Computed values

Crystal	Symmetry	Case	Method	Atomic volume [Å3/atom]	experiment
Pd3In2Sn3	R-3m	at 5 GPa	HSE06	19.5	-
Zr2TiCo3Cu6	Fmmm, orthorhombic	biaxially strained by -1.6% in the (001) plane	PBEsol	12.6	-
NaAg2InCl6	R3	-	r²SCAN	24.2	-
LaIr2In9	P6/mmm, hexagonal	-	PBEsol	23.3	-
chalcopyrite CuAlS2	-	-	PBEsol	18.1	volume 18.38 Å³/atom (diffraction)
CsGeBiI6	P312, trigonal	-	MACE-MPA-0 (machine-learned potential)	53.3	-
Ta4Fe2NiPtSn4	I-4, tetragonal	-	PBEsol	17.9	-
K2NbRuO6	Fm-3m, cubic	-	r²SCAN-L	12.3	-